Computed values

Zn₂VSe₄ (No. 82) / DFT-PBEsol / volume 23.2 Å³ per atom
C₁₀H₄Br₂N₄S₄ (No. 14), at 4 GPa / r2SCAN+D3(BJ) / a 10.75 Å / unit-cell parameter b 6.112 Å / c-axis lattice parameter 9.839 Å / crystal density 2.578 g/cm³ / mean distance to the closest neighbouring atom 1.343 Å / shortest S–neighbor distance in the first coordination shell 1.547 Å [measured: C10H4Br2N4S4 (P21/c): a = 11.234, b = 6.05, c = 11.38 Å (single crystal, 296 K, single-crystal X-ray diffraction, on the paper's own axes)]
Mn₂Co₃Au₃ (No. 47) / DFT-HSE06 (remark: doubtful: it relaxed to a cell whose proportions differ from the given one's by over 8%) / calculated VBM–CBM gap 0.00 eV
CrAg₅ (No. 12) / DFT-PBEsol / heat of formation 0.20 eV atom⁻¹